Calculated properties

ScAlO<sub>3</sub> in #155 / MACE-MPA-0 (machine-learned potential) / volume: 10.3 Å³/atom; vs expt.: ScAlO3 (Pnma): volume = 9.30 Å³/atom (293 K, diffraction)
Cu<sub>2</sub>TlSe<sub>2</sub> in #139 / PET-OMat-S (machine-learned potential) (remark: without LO-TO splitting) / top optical phonon: 182 cm-1
CoI<sub>2</sub> in #164 / rev-vdW-DF2 / volume: 26.7 Å³/atom
InB<sub>3</sub>N<sub>4</sub> in #12 / r²SCAN+rVV10 / density of states within about 0.4 eV of the Fermi level: 0.091 states/eV per atom
TiGeSe<sub>4</sub> in #10 / rVV10 / volume: 23.5 Å³/atom
LiZn in #221 / DFT-PBEsol / lattice constant a: 3.033 Å / density: 4.303 g/cm³ / mean distance to the nearest neighbour: 2.627 Å
orthorhombic SiSe2 in Ibam, +1.5% biaxial strain in the (100) plane / HSE06@PBE / calculated band gap: 2.63 eV; vs expt.: unstrained SiSe2 (phase not stated): band gap = 2.4 eV
Hg4MgSeTe4 in I-4, +1.5% uniaxial strain along [110], other dimensions held / DFT-PBE / energy relative to the unstrained cell: 1.113 meV/atom / uniaxial stress, positive in tension: 0.756 GPa
CuCo2O4 in Fd-3m / DFT (LDA) / largest spin moment on one atom: 0.242 μB
wurtzite AlP in P63mc, +1% uniaxial strain along [1-100] / PET-OMat-S+D3(BJ) (machine-learned potential) / volume: 20.4 Å³/atom
Sc2PbHfO6 in Pmn21 / MACE-MPA-0 (machine-learned potential) / volume: 12.7 Å³/atom
GaSc<sub>5</sub>N<sub>6</sub> in #187, -1.5% uniaxial strain along [0001] / DFT-PBEsol / mean electron mass: 0.50 m_e
AgCu<sub>2</sub>Sn in #31 / PBE+rVV10L / density of states within about 0.2 eV of the Fermi level: 0.285 states/eV per atom
CdHgZn2S4 in P3m1, +1% biaxial strain in the (0001) plane / DFT (r2SCAN) / strain normal to the (0001) plane: -0.726 %
CoNiAl2 in Pmn21 / BLYP / density of states within about 0.2 eV of the Fermi level: 0.671 states/eV per atom
WMoS4 in R3m, +2% uniaxial strain along [11-20] / vdW-DF-C09 / mean electron mass: 0.66 m_e
ordered Hg<sub>0.5</sub>Cd<sub>0.5</sub>S in #186 / WC / energy of formation: -0.42 eV/atom
BiAlS<sub>3</sub> in #161, at 1.5 GPa / hybrid DFT (HSE06) / calculated smallest direct gap: 2.533 eV
beta-FeB in #62 / DFT-PBEsol (remark: doubtful) / density of states within about 0.2 eV of the Fermi level: 0.785 states/eV per atom
CdPbTe<sub>2</sub> in #115 / hybrid DFT (HSE06) / calculated band gap: 1.10 eV
ordered Hf<sub>0.5</sub>Ti<sub>0.5</sub>SiO<sub>4</sub> in #82 / DFT-PBEsol / density: 6.170 g/cm³ / mean distance to the nearest neighbour: 1.728 Å / lattice constant a: 4.645 Å / lattice constant c: 10.24 Å / mean distance from the Ti site to its 8 nearest neighbours: 2.107 Å
AgSeVO<sub>5</sub> in #57, +1.5% biaxial strain in the (100) plane, other dimensions held / DFT-PBEsol / hole mass (harmonic mean over directions): 3.343 m_e / energy relative to the unstrained cell: 3.209 meV/atom / mean in-plane stress, positive in tension: 2.913 GPa
PtTe in #166, -3.6% biaxial strain in the (10-10) plane, other dimensions held / DFT (LDA) / density of states within about 0.2 eV of the Fermi level: 0.465 states/eV per atom / mean Fermi velocity: 8.620 10⁵ m/s
PbCdSSe in #187 / PET-OMAD-S+D3(BJ) (machine-learned potential) / energy of formation: -0.28 eV/atom